First-principles data

Formula; Symmetry; System; Theory; Remark; Calculated band gap [eV]; measured
rhombohedral Hf2IrGa3; No. 166; -; HSE06; -; 0.00; -
tetragonal ordered PdIn0.5Al0.5(110); No. 123; 13.0 Å slab; HISS; -; 0.00; -
tetragonal hafnium diantimonide(101); No. 140; 11.3 Å slab; r2SCAN; -; 0.00; -
tetragonal PbZnO2; No. 99; two-dimensional crystal, 1-layer; r2SCAN; -; 0.85; -
tetragonal Mn2Co4Ga2C(101); No. 139; 8.4 Å slab; HSE06; -; 0.00; -
tetragonal Co2PtSi2(100); No. 127; 16.5 Å slab; PBEsol; -; 0.00; -
LiTiSi2O6 clinopyroxene(001); No. 15; 9.9 Å slab; r2SCAN; -; 1.03; -
monoclinic Zr3Au2Zn4(001); No. 12; 7.0 Å slab; HSE06; -; 0.00; -
tetragonal ordered Mg0.2Zn0.8Zr; No. 123; -; BEEF-vdW; -; 0.00; -
rhombohedral CdBiO3; No. 146; -; HSE06; -; 1.90; -
tetragonal Sc4TiN4(100); No. 87; 3.5 Å slab; r2SCAN; -; 0.00; -
triclinic ordered Ta1.5Nb0.5O3; No. 2; -; HSE06; -; 0.96; -
monoclinic SrScCuTe3(010); No. 11; 6.3 Å slab; HSE06; -; 1.26; -
monoclinic NbCl3Br; No. 12; -; RS-DDH; -; 2.67; -
monoclinic Pb4SnS5(110); No. 12; 7.8 Å slab; r2SCAN; -; 1.47; bulk Pb0.8Sn0.2S (alloy, Pnma): band gap 1.22 eV (295 K, diffuse reflectance)
Mg2PtPd3; Cmmm; (010) surface, 18.2 Å film; HSE06; -; 0.00; -
Ba2ZnBi2; Ibam; -; r²SCAN+D3(BJ); -; 0.39; -
alpha-ruthenium triiodide; No. 148; -; rVV10; -; 0.00; -
hexagonal close-packed elemental tin(0001); -; 5.3 Å slab; LDA+SOC; -; 0.00; bulk Sn (α, Fd-3m): band gap 0.0 eV (300 K)
Mo2BC; Cmcm; (001) surface, 9.1 Å film; HSE06; -; 0.00; bulk Mo2BC (Cmcm): band gap 0 eV (a metal, no gap)
PtAu3; P-6m2; (11-20) surface, 7.0 Å film; HISS; -; 0.00; -
monoclinic WMo2SSe5; No. 8; -; HSE06+D3; -; 1.49; -
BaTeSe; Imm2; -; HSE06; -; 0.00; -
monoclinic Zr6C5O(010); No. 12; 9.9 Å slab; HSE06; -; 0.00; -
monoclinic ordered Mg0.5Hg0.5O(001); No. 15; 5.3 Å slab; HSE06; -; 3.96; -
tetragonal HfIr2In(100); No. 139; 4.3 Å slab; MS-PBEl; -; 0.00; -
monoclinic Hf4SnS10; No. 12; two-dimensional crystal, number of layers: 2; HSE06+D3; -; 1.88; -
Ta4CrC4; I4/m; -; PBEsol+DMFT; -; 0.00; -
cubic Mn4CuS8; No. 216; -; HSE06; not the ground state; 0.00; -
Zr4InC2S; P-6m2; (11-20) surface, 6.7 Å film; HSE06; -; 0.00; -
Mg2STe; I-42d; -; SCAN+rVV10; -; 3.08; -
orthorhombic Sc4Te3SeCl4; No. 42; -; LDA; -; 0.47; -